compound  symmetry  experiment  theory  result
trigonal NaScVBr₆  P3̄1c, #163  -  r2SCAN+U+rVV10 shifted to the HSE06 gap  refractive index in the long-wavelength limit 1.91; optical dielectric constant 3.63; index of refraction n for 589 nm light 1.96; static electronic birefringence 0.037; refractive-index anisotropy at 589 nm 0.047; Abbe number Vd 20
MgCdS2  I-42d  -  r2SCAN shifted to the HSE06 gap  refractive index in the long-wavelength limit 2.12; optical dielectric constant 4.49; index of refraction n for 589 nm light 2.21; static electronic birefringence 0.009; refractive-index anisotropy at 589 nm 0.010; Abbe number Vd 17
tetragonal RbTl₄F₅  I4/m, #87  -  r2SCAN shifted to the HSE06 gap  refractive index in the long-wavelength limit 1.93; optical dielectric constant 3.72; index of refraction n for 589 nm light 2.00; static electronic birefringence 0.007; refractive-index anisotropy at 589 nm 0.011; Abbe number Vd 17
trigonal BaTlBi  P3m1, #156  -  r2SCAN shifted to the HSE06 gap+SOC  refractive index in the long-wavelength limit 5.58; optical dielectric constant 31.1; index of refraction n for 589 nm light 3.55; static electronic birefringence 2.142; refractive-index anisotropy at 589 nm 0.011; photon energy at which the direct absorption coefficient reaches 1 μm⁻¹ 0.38 eV
monoclinic Rb₂CaSn₂S₄  C2/m, #12  -  r2SCAN+rVV10 shifted to the HSE06 gap  refractive index in the long-wavelength limit 2.56; optical dielectric constant 6.53; index of refraction n for 589 nm light 2.90; static electronic birefringence 0.529; refractive-index anisotropy at 589 nm 1.408; photon energy at which the direct absorption coefficient reaches 1 μm⁻¹ 1.53 eV
triclinic C₁₆H₁₂N₄S₂  P1̄, #2  -  r2SCAN+rVV10 shifted to the HSE06 gap  refractive index in the long-wavelength limit 2.02; optical dielectric constant 4.06; index of refraction n for 589 nm light 2.17; static electronic birefringence 0.578; refractive-index anisotropy at 589 nm 0.747; photon energy at which the direct absorption coefficient reaches 1 μm⁻¹ 2.84 eV
triclinic ZnAl₂Te₃Se  P1, #1  -  r2SCAN+rVV10 shifted to the HSE06 gap  refractive index in the long-wavelength limit 2.65; optical dielectric constant 7.02; index of refraction n for 589 nm light 2.87; static electronic birefringence 0.031; refractive-index anisotropy at 589 nm 0.057; photon energy at which the direct absorption coefficient reaches 1 μm⁻¹ 2.67 eV
LiCo2O4  C2/c  -  r2SCAN+U shifted to the HSE06 gap  refractive index in the long-wavelength limit 2.52; optical dielectric constant 6.37; index of refraction n for 589 nm light 2.77; static electronic birefringence 0.159; refractive-index anisotropy at 589 nm 0.239; photon energy at which the direct absorption coefficient reaches 1 μm⁻¹ 2.68 eV
MgScAlO4  R3m  MgScAlO4 (R-3m): refractive index 1.8148 (at 1690 nm, in the basal plane, Mueller-matrix ellipsometry)  r2SCAN shifted to the HSE06 gap  refractive index in the long-wavelength limit 1.80; optical dielectric constant 3.25; index of refraction n for 589 nm light 1.83; static electronic birefringence 0.070; refractive-index anisotropy at 589 nm 0.074; Abbe number Vd 46
monoclinic OsSe₂Br₁₂  C2/m, #12  -  r2SCAN+rVV10 shifted to the HSE06 gap  refractive index in the long-wavelength limit 2.54; optical dielectric constant 6.46; index of refraction n for 589 nm light 2.93; static electronic birefringence 0.206; refractive-index anisotropy at 589 nm 0.443; photon energy at which the direct absorption coefficient reaches 1 μm⁻¹ 1.37 eV
orthorhombic Ag₃I₂F  Cmcm, #63  -  r2SCAN+rVV10 shifted to the HSE06 gap  refractive index in the long-wavelength limit 2.22; optical dielectric constant 4.94; index of refraction n for 589 nm light 2.34; static electronic birefringence 0.088; refractive-index anisotropy at 589 nm 0.086; Abbe number Vd 14
orthorhombic K₅MnH₈  Cmmm, #65  -  r2SCAN shifted to the HSE06 gap  refractive index in the long-wavelength limit 1.55; optical dielectric constant 2.39; index of refraction n for 589 nm light 1.58; static electronic birefringence 0.015; refractive-index anisotropy at 589 nm 0.017; photon energy at which the direct absorption coefficient reaches 1 μm⁻¹ 4.62 eV
monoclinic Li₂Cr(PO₄)₂  Cc, #9  -  r2SCAN+U shifted to the HSE06 gap  refractive index in the long-wavelength limit 1.89; optical dielectric constant 3.57; index of refraction n for 589 nm light 2.10; static electronic birefringence 0.302; refractive-index anisotropy at 589 nm 0.523; photon energy at which the direct absorption coefficient reaches 1 μm⁻¹ 1.89 eV
triclinic NiCrV₄O₁₂  P1, #1  -  r2SCAN+U shifted to the HSE06 gap  refractive index in the long-wavelength limit 2.23; optical dielectric constant 4.99; index of refraction n for 589 nm light 2.38; static electronic birefringence 0.158; refractive-index anisotropy at 589 nm 0.379; photon energy at which the direct absorption coefficient reaches 1 μm⁻¹ 1.55 eV
triclinic K₂Sb₂TeS₃  P1, #1  -  r2SCAN+rVV10 shifted to the HSE06 gap  refractive index in the long-wavelength limit 2.65; optical dielectric constant 7.03; index of refraction n for 589 nm light 3.22; static electronic birefringence 0.672; refractive-index anisotropy at 589 nm 1.530; photon energy at which the direct absorption coefficient reaches 1 μm⁻¹ 1.83 eV
TlClO4  Pnma  refractive index 1.6541 (at 589 nm, greatest principal value)  r2SCAN shifted to the HSE06 gap+SOC  refractive index in the long-wavelength limit 1.74; optical dielectric constant 3.04; index of refraction n for 589 nm light 1.77; static electronic birefringence 0.008; refractive-index anisotropy at 589 nm 0.008; Abbe number Vd 44
tetragonal Ca₃MgO₄  P4/mmm, #123  -  r2SCAN shifted to the HSE06 gap  refractive index in the long-wavelength limit 1.80; optical dielectric constant 3.25; index of refraction n for 589 nm light 1.83; static electronic birefringence 0.005; refractive-index anisotropy at 589 nm 0.005; Abbe number Vd 45
Na2Co3O6  C2/m  -  r2SCAN+U shifted to the HSE06 gap  refractive index in the long-wavelength limit 2.32; optical dielectric constant 5.37; index of refraction n for 589 nm light 2.51; static electronic birefringence 0.392; refractive-index anisotropy at 589 nm 0.506; Abbe number Vd 6.7
cubic Eu₂ScSbO₆  Fm3̄m, #225  -  r2SCAN shifted to the HSE06 gap  refractive index in the long-wavelength limit 2.00; optical dielectric constant 4.01; index of refraction n for 589 nm light 2.06; Abbe number Vd 20; photon energy at which the direct absorption coefficient reaches 1 μm⁻¹ 3.31 eV; calculated absorption onset energy minus bandgap 0.34 eV
trigonal AcGeRuO₆  P3̄1c, #163  -  r2SCAN shifted to the HSE06 gap  refractive index in the long-wavelength limit 2.17; optical dielectric constant 4.73; index of refraction n for 589 nm light 2.30; static electronic birefringence 0.113; refractive-index anisotropy at 589 nm 0.162; photon energy at which the direct absorption coefficient reaches 1 μm⁻¹ 2.70 eV
tetragonal CsGeIBr₂  P4/mmm, #123  -  r2SCAN+rVV10 shifted to the HSE06 gap  refractive index in the long-wavelength limit 2.81; optical dielectric constant 7.92; index of refraction n for 589 nm light 3.10; static electronic birefringence 0.555; refractive-index anisotropy at 589 nm 0.444; photon energy at which the direct absorption coefficient reaches 1 μm⁻¹ 0.81 eV
LiPaS3  C2/m  -  r2SCAN+rVV10 shifted to the HSE06 gap  refractive index in the long-wavelength limit 2.44; optical dielectric constant 5.97; index of refraction n for 589 nm light 2.65; static electronic birefringence 0.153; refractive-index anisotropy at 589 nm 0.198; Abbe number Vd 7.9
monoclinic Sr₃PoO₆  P2₁/c, #14  -  r2SCAN shifted to the HSE06 gap  refractive index in the long-wavelength limit 1.91; optical dielectric constant 3.64; index of refraction n for 589 nm light 1.96; static electronic birefringence 0.019; refractive-index anisotropy at 589 nm 0.020; Abbe number Vd 24
trigonal CsKPuBr₆  P3̄1c, #163  -  r2SCAN+rVV10 shifted to the HSE06 gap  refractive index in the long-wavelength limit 1.73; optical dielectric constant 3.00; index of refraction n for 589 nm light 1.81; static electronic birefringence 0.038; refractive-index anisotropy at 589 nm 0.059; photon energy at which the direct absorption coefficient reaches 1 μm⁻¹ 2.59 eV